compound; space group; case; theory; cell volume per atom [Å³/atom]; measured
In5PAs4; I-4; -2% uniaxial strain parallel to [100]; LDA; 26.7; -
In2TeSe; R3m; -; LDA; 30.8; -
MnNi6Al; P4/mmm; -; GGA-PBE; 11.3; -
Ta3Al5; Pmmm; -1% biaxial strain in the (001) plane; PET-OMat-S (machine-learned potential); 16.2; -
SiO2; C2/c; -; MACE-MPA-0 (machine-learned potential); 15.8; volume 17.22 Å³/atom (diffraction)
diamond cubic Si; Fd-3m; -; LDA; 19.7; volume 20.02 Å³/atom (300 K, diffraction)
W3MoSi8; Cmmm; (100) biaxial strain, ε = +0.5%; GGA-PBE; 13.8; -
bromargyrite (AgBr); -; (111) biaxial strain, ε = -1%; AM05; 23.4; unstrained AgBr (Fm-3m): volume 24.04 Å³/atom (diffraction)